Calculated properties

Q: What does HSE12 give for LiGaSe$_{2}$ (P$\bar{4}$m2)?
A: The calculated energy gap is 2.67 eV.
Measurements on LiGaSe2 (Pna21) find a band gap of 3.57 eV.

Q: What does HSE06 give for Cs$_{4}$IrS$_{2}$O$_{2}$ (P$\bar{1}$) (remark: doubtful)?
A: The calculated energy gap is 1.20 eV.

Task: estimate the HSE06 result for Y$_{2}$Zn$_{3}$ (Cmcm).
Answer: calculated energy gap 0.00 eV

Q: What does TPSSh give for LiFeHf$_{2}$O$_{6}$ (R3)?
A: The calculated energy gap is 2.61 eV.

Q: What does HISS give for the (010) surface of InGa4As4Sb (Cm) (8.2 Å film)?
A: The calculated energy gap is 1.81 eV.

Q: What does HSE06 give for ZrAuIn (10$\bar{1}$0) (P$\bar{6}$2m) (12.4 Å thick layer)?
A: The calculated energy gap is 0.00 eV.

Q: What does TPSSh give for Ca$_{3}$Ga$_{2}$P$_{4}$ (C2/c)?
A: The calculated energy gap is 1.59 eV.

Q: What does SCAN+rVV10 give for ordered W$_{0.5}$Mo$_{0.5}$S$_{1.5}$Se$_{0.5}$ (C2/m)?
A: The calculated energy gap is 0.95 eV.

Task: estimate the optB88-vdW result for ordered Zr$_{0.75}$Ti$_{0.25}$N (100) (I4/mmm) (4.5 Å thick layer).
Answer: calculated energy gap 0.00 eV

Q: What does PBEsol give for RuCoNi$_{2}$ (11$\bar{2}$0) (R$\bar{3}$m) (6.3 Å thick layer)?
A: The calculated energy gap is 0.00 eV.

Task: estimate the r2SCAN result for MgCu$_{3}$Ga$_{2}$ (P6$_{3}$/mmc).
Answer: calculated energy gap 0.00 eV

Q: What does HSE06 give for YIr$_{2}$P$_{2}$ (P4/nmm)?
A: The calculated energy gap is 0.00 eV.

Task: estimate the HISS result for ordered Mg$_{0.5}$Cd$_{0.5}$S$_{0.5}$Se$_{0.5}$ (010) (Cm) (6.3 Å thick layer).
Answer: calculated energy gap 3.69 eV

Q: What does r2SCAN give for Mg$_{3}$Bi$_{2}$ (0001) (R$\bar{3}$c) (17.2 Å thick layer)?
A: The calculated energy gap is 0.60 eV.
In experiments on Mg3Bi2 (amorphous), the band gap is 0.15 eV (film).

Q: What does HSE06 give for SrPtAs (I4$_{1}$md)?
A: The calculated energy gap is 0.00 eV.
Experimentally, SrPtAs (P63/mmc) has a band gap of 0 eV (a metal, no gap).

Task: estimate the PBEsol result for ordered Ta$_{0.25}$Nb$_{0.75}$S$_{2}$ (Immm).
Answer: calculated energy gap 0.00 eV

Q: What does r2SCAN give for TiSe (110) (Pnma) (9.0 Å thick layer)?
A: The calculated energy gap is 0.00 eV.

Task: estimate the optB88-vdW result for TaWCN (P$\bar{6}$m2).
Answer: calculated energy gap 0.00 eV

Q: What does r²SCAN+D4 give for an isolated sheet of Mg$_{2}$Al$_{2}$Se$_{3}$Te$_{2}$ (P$\bar{3}$m1) (1L)?
A: The calculated energy gap is 2.47 eV.

Q: What does HSEsol give for LaNiO3 (R-3c)?
A: The calculated energy gap is 0.00 eV.
When it is measured, the band gap is 0 eV (a metal, no gap).

Q: What does r²SCAN+SOC give for the (10-10) surface of SrPtIn (P-62m) (13.1 Å film)?
A: The calculated energy gap is 0.00 eV.

Task: estimate the PBEsol result for AgCuAl$_{2}$Se$_{4}$ (100) (I$\bar{4}$2m) (14.0 Å thick layer).
Answer: calculated energy gap 0.44 eV

Q: What does PBEsol give for IrCo$_{4}$Pt (11$\bar{2}$0) (P$\bar{3}$m1) (7.8 Å thick layer)?
A: The calculated energy gap is 0.00 eV.

Task: estimate the HSE06 result for SrNiF$_{4}$ (Cmc2$_{1}$) (remark: not the ground state).
Answer: calculated energy gap 5.69 eV